crystal	symmetry	case	functional	remark	VBM depth below vacuum [eV]	experimental value
(11-20)-oriented Ag2LiCl2Br surface	P3m1	7.7 Å slab	PBEsol	-	6.21	-
Janus SnSSe	-	two-dimensional crystal, 2L	PBE+D3(BJ)	doubtful	6.34	-
rhombohedral Sb2Se3	R-3m	sheet, 2 layers	LDA	-	5.44	Sb2Se3 (orthorhombic, Pbnm setting, Pnma): ionisation energy 5.13 eV ((100) face, XPS valence band edge and secondary electron cut-off)
(100)-oriented CdHgS2 surface	Pmn2_1	4.2 Å slab	r2SCAN	-	6.14	-
(11-20)-oriented Cd2HgS2Se surface	P3m1	8.5 Å slab	BLYP	-	5.40	-
PbSe	-	thin (001)-oriented layer, ca. 9 Å thick, outermost lead exchanged for strontium	WC	-	4.05	-
(100)-oriented ScPO4 surface	I-4	14.3 Å slab	r2SCAN	-	7.06	-
Mg3Br5Cl	-	two-dimensional crystal	r2SCAN+D3(BJ)	-	7.72	-
Sb2Se2Te	-	two-dimensional crystal	HSE06	-	5.88	-
Ga5As3Sb2	Cm	(010) surface, 6.3 Å film	PBE+D3(BJ)	-	4.76	-
(110)-oriented zinc-blende AlAs surface	-	4.1 Å slab	PBE	-	5.63	AlAs (F-43m): ionisation energy 6 eV
Sb4Se3Te3	C2/m	(010) surface, 4.1 Å film	PBEsol+D3(BJ)	-	5.06	-
(001)-oriented Si surface	C2/m	H-terminated 4.7 Å slab	PBE	-	5.26	-
BiSbSeTe2	-	two-dimensional crystal	HSE06	-	5.33	-
Pb2Si3C5	C2	(100) surface, 3.7 Å film	HSE06@PBE	-	4.40	-
MgO	-	thin (001)-oriented layer, thickness ≈ 8 Å	PBE+D3	-	5.37	-
GaS	-	two-dimensional crystal	PBE	-	6.28	-
(001)-oriented rutile HfO2 surface	-	8.0 Å slab	PBE0@PBE	-	6.82	-
r-BN	R3m	sheet, 3 layers	r2SCAN	doubtful	5.85	-
PbCa2F6	P-3m1	(10-10) surface, 6.8 Å film	PBEsol	-	6.85	-
K2PdAs2	Cmcm	(100) surface, 6.6 Å film	PBE	-	1.81	-
wurtzite CdS	P63mc	(11-20) surface, 4.1 Å film	LAK	-	6.50	CdS (P63mc): ionisation energy 7.26 eV (photoemission)
(110)-oriented Ba2S3 surface	I4_1md	8.6 Å slab	r2SCAN+D3(BJ)	-	4.30	-
(10-10)-oriented SiSn surface	P6_3mc	H-terminated 3.7 Å slab	PBEsol	-	4.86	-